| compound | symmetry | case | theory | remark | result | observed |
|---|---|---|---|---|---|---|
| VMo₂C₂ | R3̄m | - | DFT-PBEsol | - | wavenumber of the lowest-lying optical phonon at the Brillouin zone centre (negative if imaginary) 120.0 1/cm; phonon resistivity ρph perpendicular to c at T = 300 K 20.94 μΩ·cm; c-axis ρe-ph at 300 K 40.09 μΩ·cm; λ 0.597; electronic mean free path at T = 300 K 3.979 nm | - |
| Ga₄N₃P | P4̄3m | same cell size and shape as Al₄N₃P | DFT-r2SCAN | - | avg. NN distance rNN 1.994 Å; mean Ga-site bond distance (CN = 4) 2.020 Å | - |
| wurtzite InAs | - | - | DFT-PBEsol | - | mean atomic volume 28.2 Å³ per atom | InAs (F-43m): volume 27.79 Å³/atom (diffraction) |
| IrRbS₂ | P3̄m1 | - | PET-MAD-S 1.6 (machine-learned potential) | - | Voigt–Reuss–Hill shear modulus 37.06 GPa; isotropic Young's modulus in the Voigt–Reuss–Hill (VRH) scheme 94.55 GPa; stiffness matrix element C11 132.5 GPa; stiffness matrix element C12 46.60 GPa; stiffness matrix element C13 38.62 GPa; stiffness matrix element C33 120.5 GPa | - |
| LaFClI | R3m | -1.5% (0001) biaxial strain | HSE06+D3 | - | mean atomic volume 27.8 Å³ per atom | - |
| Si₂CGe | R3m | - | DFT-HSE06 | - | formation energy per atom 0.35 eV per atom | - |
| InRh₇ | Fm3̄m | - | DFT-PBEsol | - | calculated band-gap energy 0.00 eV | - |
| ordered Mo₀.₇₅W₀.₂₅O₃ | P1 | -3% (001) biaxial strain | DFT-PBEsol | - | energy difference ΔE with respect to the unstrained lattice 4.094 meV atom⁻¹; half-trace of the in-plane stress tensor (compression negative) -2.135 GPa | - |
| AlZn₂BaGe | Imm2 | - | PET-MAD-S 1.6 (machine-learned potential) | - | wavenumber of the lowest-lying optical phonon at the Brillouin zone centre (negative if imaginary) 74.46 1/cm | - |
| Sc₃C₂ | P3̄m1 | under an applied pressure of 15 GPa | DFT-HSE06 | - | calculated band-gap energy 0.00 eV | - |
| AuTaTi₂ | Ama2 | same cell size and shape as Ti₂VAu | vdW-DF-cx | doubtful: the average over energy may be far from the value at the Fermi level itself, and can even change the other way | D(E) averaged from about 0.2 eV below to about 0.2 eV above EF 0.648 states/eV per atom | - |
| Be₄Na₄AsP₃ | I4mm | under an applied pressure of 6 GPa | DFT-r2SCAN | - | static εr 10.7 | - |
| Mg₆Se₅S | P6̄2m | - | PET-OMAD-S (machine-learned potential) | - | Voigt–Reuss–Hill shear modulus 34.53 GPa; isotropic Young's modulus in the Voigt–Reuss–Hill (VRH) scheme 87.75 GPa; highest zone-center phonon frequency of the computed cell 367.4 1/cm; energy relative to the composition-weighted average of MgSe and MgS in their P63/mmc forms 6.020 meV atom⁻¹; Poisson's ratio νH in the Hill approximation 0.271; polycrystalline P-wave velocity 5.243 km s⁻¹ | - |
| AlMn₂B₂ MAB phase | - | +2% (001) biaxial strain | MACE-MPA-0 (machine-learned potential) | - | mean atomic volume 9.3 Å³ per atom | unstrained AlMn2B2 (Cmmm): volume 9.35 Å³/atom (diffraction) |
| SnCr₂NiO₆ | R3 | - | r2SCAN+rVV10 | doubtful | orientationally averaged effective hole mass (harmonic average) 3.552 m_0 | - |
| zinc-blende BN | - | +0.75% shear, axes [110] and [001] | SevenNet-l3i5 (machine-learned potential) | - | wavenumber of the lowest-lying optical phonon at the Brillouin zone centre (negative if imaginary) 792.6 1/cm | - |
| Nb₂TaSi₃C₆ | P3m1 | - | MN12-SX | - | calculated band-gap energy 0.00 eV | - |
| Zr₃Sc | P6̄m2 | - | DFT-PBEsol | - | formation energy per atom -0.01 eV per atom | - |
| In₄S₄TeSe | Imm2 | - | DFT-r2SCAN | - | length of lattice vector a 7.428 Å; lattice constant b 7.600 Å; unit-cell parameter c 11.25 Å; density 4.154 g/cm³; avg. NN distance rNN 2.511 Å; shortest Se nearest-neighbour distance 2.535 Å | - |
| InScYN₃ | P3m1 | - | DFT-PBEsol | - | Voigt–Reuss–Hill shear modulus 106.0 GPa; isotropic Young's modulus in the Voigt–Reuss–Hill (VRH) scheme 267.0 GPa; stiffness matrix element C11 355.2 GPa; stiffness matrix element C12 112.6 GPa; stiffness matrix element C13 97.66 GPa | - |
| In₅Cd | P4/mmm | - | DFT-HSE06 | - | wavenumber of the lowest-lying optical phonon at the Brillouin zone centre (negative if imaginary) 25.85 1/cm | - |
| Al₂NiNb | Pmmn | same cell size and shape as NbNiCu₂ | HSEsol | - | D(E) averaged from about 0.2 eV below to about 0.2 eV above EF 0.434 states/eV per atom | - |
| La₂SmO₄Br | P4/mmm | - | MACE-MPA-0 (machine-learned potential) | without LO-TO splitting | highest optical phonon frequency at Γ 522 1/cm | - |
| Sn₂VS₃Se₃ | R3 | - | optB86b-vdW | - | D(E) averaged from about 0.2 eV below to about 0.2 eV above EF 0.306 states/eV per atom | - |
| TiZrSi | I4/mmm | - | DFT-PBEsol | without LO-TO splitting | highest optical phonon frequency at Γ 345 1/cm | - |
| Al₂VZr | P4/mmm | same cell size and shape as TiVAl₂ | DFT-r2SCAN | - | c-axis ρe-ph at 300 K 17.29 μΩ·cm; λ 0.437; electronic mean free path at T = 300 K 7.867 nm | - |
| SnHfZr | P4/nmm | - | PET-MAD-S 1.6 (machine-learned potential) | - | formation energy per atom -0.48 eV per atom | - |
| Sc₂SiGeO₇ | Cm | - | DFT-PBEsol | - | static εr 11.7 | - |
| GaMgNiRu | F4̄3m | - | DFT-r2SCAN | - | resistivity ρ at 300 K 5.4 μΩ·cm | - |
| Al₃NP₂ | P6₃mc | - | PET-OMAD-S (machine-learned potential) | - | K0 99 GPa | - |
| Al5Ga | Cmmm | - | AM05 | - | D(E) averaged from about 0.2 eV below to about 0.2 eV above EF 0.412 states/eV per atom | - |
| PdMoV₂ | P4/nmm | - | DFT (LDA) | doubtful: it includes the strain energy of another functional's geometry | formation energy per atom -0.15 eV per atom | - |